compound  space group  case  theory  result  experiment
21R-SiC  R3m  +6.75% shear strain between [1-100] and [11-20]  GGA-PBEsol  average electron effective mass 0.40 mₑ  unstrained SiC (phase not stated): electron mass = 0.6 m_e (mean value)
Fe2Pd6Au  Fmmm  ferromagnetic (010) sheets with alternating magnetization  r2SCAN-L  total magnetic moment per atom 0.00 Bohr magnetons per atom  -
CdNi2Al  P4/mmm  -  GGA-PBEsol  near-Fermi-level density of states (DOS, window half-width ≈ 0.2 eV) 0.539 states/eV per atom; mean Fermi speed 5.261 10⁵ m/s; G_VRH 57.54 GPa; E_VRH 152.9 GPa; second-order elastic constant C11 193.9 GPa; second-order elastic constant C12 123.4 GPa  -
ordered Ta0.5Nb0.5P  Pc  -  GGA-PBEsol  cell volume per atom 15.5 Å3/atom  -
ordered FrZn0.5Cd0.5As  P-6m2  +1.5% (0001) biaxial strain  r²SCAN  strain perpendicular to the (0001) plane -0.554 %  -
CrBi4Te7  C2/m  -1.6% (010) biaxial strain  GGA-PBEsol  near-Fermi-level density of states (DOS, window half-width ≈ 0.4 eV) 0.279 states/eV per atom; degree of spin polarisation around EF 47.19 %; largest atomic spin magnetic moment 3.481 μB; strain energy 3.120 meV atom⁻¹; average in-plane stress (σxx + σyy)/2 (tensile > 0) -0.976 GPa  -
CH3N3O2S  P-1  P = 1 GPa  RS-DDH  theoretical bandgap 7.39 eV  -
V5RhIn2  P-4m2  +4.5% shear strain between [100] and [001]  GGA-PBEsol  near-Fermi-level density of states (DOS, window half-width ≈ 0.2 eV) 0.762 states/eV per atom; strain energy 3.685 meV atom⁻¹; τ_shear 1.948 GPa  -
Na4HgP2  R-3m  -  r²SCAN  density 3.234 g/cm^3; average nearest-neighbor distance 2.688 Å; cell length a 4.970 Å; length of lattice vector c 25.52 Å; Hg-site bond length averaged over the 2 nearest neighbours 2.392 Å  a = 5.008 Å (single crystal, single-crystal X-ray diffraction)
Zr6MnSn2  P-62m  P = 8 GPa  SOGGA11  near-Fermi-level density of states (DOS, window half-width ≈ 0.2 eV) 1.067 states/eV per atom  -
C12H10Cl2HgN2O4  P-1  P = 1 GPa  rVV10  theoretical bandgap 1.91 eV  -
Sr3Sc2TiO9  P-3m1  -  MACE-MPA-0 (machine-learned potential)  cell volume per atom 13.4 Å3/atom  -